crystal; symmetry; theory; result; measured
tetragonal TiGeO4; I-4m2; r²SCAN; "clamped-ion dielectric permittivity ε(∞) 4.86; min ω_opt(Γ) 195 cm⁻¹; frequency of the highest optical mode at the Γ point (LO–TO splitting included) 846 cm⁻¹"; -
monoclinic AlWO4 (aluminum tungsten oxide); C2/m; r²SCAN; "clamped-ion dielectric permittivity ε(∞) 5.28; min ω_opt(Γ) 158 cm⁻¹; frequency of the highest optical mode at the Γ point (LO–TO splitting included) 898 cm⁻¹; mean polar phonon frequency 248 cm⁻¹"; -
rhombohedral La4Ti3O12 (lanthanum titanium oxide); R-3; r²SCAN; "clamped-ion dielectric permittivity ε(∞) 5.50; min ω_opt(Γ) 86 cm⁻¹; frequency of the highest optical mode at the Γ point (LO–TO splitting included) 756 cm⁻¹; lowest IR-active phonon frequency 94 cm⁻¹; Δn(0) 1.10"; -
RbTlI3Br; I4mm; r²SCAN; "clamped-ion dielectric permittivity ε(∞) 4.64; min ω_opt(Γ) 17 cm⁻¹; frequency of the highest optical mode at the Γ point (LO–TO splitting included) 169 cm⁻¹"; -
tetragonal NaBF4; I-42m; r²SCAN; "clamped-ion dielectric permittivity ε(∞) 1.76; min ω_opt(Γ) 119 cm⁻¹; frequency of the highest optical mode at the Γ point (LO–TO splitting included) 1156 cm⁻¹"; -
rhombohedral PbHfF6 (lead hafnium fluoride); R-3; r²SCAN; "clamped-ion dielectric permittivity ε(∞) 2.16; min ω_opt(Γ) 38 cm⁻¹; frequency of the highest optical mode at the Γ point (LO–TO splitting included) 620 cm⁻¹"; -
apatite-type Sr5(PO4)3Cl; -; r²SCAN; clamped-ion dielectric permittivity ε(∞) 2.85; -
rhombohedral Bi2ZrB2O8; R-3m; r²SCAN; clamped-ion dielectric permittivity ε(∞) 5.91; -
orthorhombic ZrV2O7 (zirconium vanadium oxide); Pnnm; r²SCAN; "clamped-ion dielectric permittivity ε(∞) 3.73; lowest optical phonon frequency -12 cm⁻¹; frequency of the highest optical mode at the Γ point (LO–TO splitting included) 1052 cm⁻¹; greatest of the three principal refractive indices 1.94; maximum principal value of the zirconium Born effective charge tensor 8.14 e"; -
orthorhombic LiH2PO4; Pna2_1; r²SCAN; "clamped-ion dielectric permittivity ε(∞) 2.24; min ω_opt(Γ) 78 cm⁻¹; frequency of the highest optical mode at the Γ point (LO–TO splitting included) 3287 cm⁻¹"; -
triclinic NaBiTi2O6 (sodium bismuth titanium oxide); P1; r²SCAN; "clamped-ion dielectric permittivity ε(∞) 5.83; lowest optical phonon frequency 46 cm⁻¹; frequency of the highest optical mode at the Γ point (LO–TO splitting included) 891 cm⁻¹; maximum principal value of the titanium Born effective charge tensor 8.29 e; greatest of the three principal refractive indices 2.47"; -
InSbF6; R-3; r²SCAN; "clamped-ion dielectric permittivity ε(∞) 2.70; min ω_opt(Γ) 87 cm⁻¹; frequency of the highest optical mode at the Γ point (LO–TO splitting included) 539 cm⁻¹; mean polar phonon frequency 165 cm⁻¹"; -
hexagonal BaZrGe3O9; P-6c2; r²SCAN; "clamped-ion dielectric permittivity ε(∞) 3.11; min ω_opt(Γ) 55 cm⁻¹; frequency of the highest optical mode at the Γ point (LO–TO splitting included) 922 cm⁻¹; mean polar phonon frequency 110 cm⁻¹"; -
monoclinic P2Te4O13; P2_1/c; r²SCAN; clamped-ion dielectric permittivity ε(∞) 4.05; -
Cs2SrCl4; Pbam; r²SCAN; clamped-ion dielectric permittivity ε(∞) 2.44; -
hexagonal PrYCl6 (praseodymium yttrium chloride); P-6; r²SCAN; "clamped-ion dielectric permittivity ε(∞) 3.59; min ω_opt(Γ) 95 cm⁻¹; frequency of the highest optical mode at the Γ point (LO–TO splitting included) 267 cm⁻¹; wavenumber span over which the real part of the dielectric function ε1 is negative, within 30 to 330 cm⁻¹ 79 cm⁻¹; lowest IR-active phonon frequency 156 cm⁻¹"; -
alpha-GaPO4; -; r²SCAN; "clamped-ion dielectric permittivity ε(∞) 2.60; min ω_opt(Γ) 53 cm⁻¹; frequency of the highest optical mode at the Γ point (LO–TO splitting included) 1193 cm⁻¹"; electronic permittivity = 2.57 (optical)
hexagonal Dy3CuGeSe7; P6_3; r²SCAN; "clamped-ion dielectric permittivity ε(∞) 8.47; min ω_opt(Γ) 36 cm⁻¹; frequency of the highest optical mode at the Γ point (LO–TO splitting included) 303 cm⁻¹; mean polar phonon frequency 110 cm⁻¹"; -
Ag3Pb2Mg2F11; P-1; r²SCAN; "clamped-ion dielectric permittivity ε(∞) 3.19; min ω_opt(Γ) 30 cm⁻¹; frequency of the highest optical mode at the Γ point (LO–TO splitting included) 537 cm⁻¹; polar coupling factor 1/ε(∞) − 1/ε(0) 0.272"; -
triclinic NaVMoO6 (sodium vanadium molybdenum oxide); P-1; r²SCAN; "clamped-ion dielectric permittivity ε(∞) 3.90; min ω_opt(Γ) 84 cm⁻¹; frequency of the highest optical mode at the Γ point (LO–TO splitting included) 1025 cm⁻¹; lowest IR-active phonon frequency 125 cm⁻¹; Δn(0) 1.70"; -
monoclinic ScTaS4 (scandium tantalum sulfide); P2/c; r²SCAN; clamped-ion dielectric permittivity ε(∞) 8.88; -
delafossite AgScO2; R-3m; r²SCAN; "clamped-ion dielectric permittivity ε(∞) 5.38; min ω_opt(Γ) 93 cm⁻¹; frequency of the highest optical mode at the Γ point (LO–TO splitting included) 689 cm⁻¹; mean polar phonon frequency 361 cm⁻¹"; -
rhombohedral PbTiF6 (lead titanium fluoride); R-3m; r²SCAN; "clamped-ion dielectric permittivity ε(∞) 3.08; min ω_opt(Γ) -48 cm⁻¹; frequency of the highest optical mode at the Γ point (LO–TO splitting included) 681 cm⁻¹"; -
monoclinic KBi2CuS4 (potassium bismuth copper sulfide); C2/m; r²SCAN; clamped-ion dielectric permittivity ε(∞) 8.39; -
tetragonal BaAc2BeO5 (barium actinium beryllium oxide); I4/mcm; PBEsol; "clamped-ion dielectric permittivity ε(∞) 4.62; min ω_opt(Γ) 8 cm⁻¹; frequency of the highest optical mode at the Γ point (LO–TO splitting included) 735 cm⁻¹; mean polar phonon frequency 147 cm⁻¹"; -
orthorhombic CsAgZrS3 (cesium silver zirconium sulfide); Cmcm; r²SCAN; "clamped-ion dielectric permittivity ε(∞) 6.57; min ω_opt(Γ) -94 cm⁻¹; frequency of the highest optical mode at the Γ point (LO–TO splitting included) 315 cm⁻¹"; -
tetragonal MgBeC (magnesium beryllium carbide); P4/nmm; r²SCAN; "clamped-ion dielectric permittivity ε(∞) 7.89; min ω_opt(Γ) 298 cm⁻¹; frequency of the highest optical mode at the Γ point (LO–TO splitting included) 819 cm⁻¹; polar coupling factor 1/ε(∞) − 1/ε(0) 0.0804"; -
KVWO6; P41; r²SCAN; "clamped-ion dielectric permittivity ε(∞) 4.48; lowest optical phonon frequency 21 cm⁻¹; frequency of the highest optical mode at the Γ point (LO–TO splitting included) 979 cm⁻¹; wavenumber span over which the real part of the dielectric function ε1 is negative, within 770 to 1250 cm⁻¹ 57 cm⁻¹"; -
trigonal Rb4WRe2O12 (rubidium tungsten rhenium oxide); P-3; r²SCAN; "clamped-ion dielectric permittivity ε(∞) 2.54; min ω_opt(Γ) 12 cm⁻¹; frequency of the highest optical mode at the Γ point (LO–TO splitting included) 1010 cm⁻¹"; -
orthorhombic BaAgBr3 (barium silver bromide); Cmcm; r²SCAN; clamped-ion dielectric permittivity ε(∞) 3.98; -
Na2O2; P-62m; r²SCAN; "clamped-ion dielectric permittivity ε(∞) 2.36; lowest optical phonon frequency 163 cm⁻¹; frequency of the highest optical mode at the Γ point (LO–TO splitting included) 861 cm⁻¹; polar coupling factor 1/ε(∞) − 1/ε(0) 0.234"; -
pseudo-orthorhombic CaAl2Si2O8; -; r²SCAN; "clamped-ion dielectric permittivity ε(∞) 2.48; lowest optical phonon frequency 58 cm⁻¹; frequency of the highest optical mode at the Γ point (LO–TO splitting included) 1162 cm⁻¹; polar coupling factor 1/ε(∞) − 1/ε(0) 0.235"; -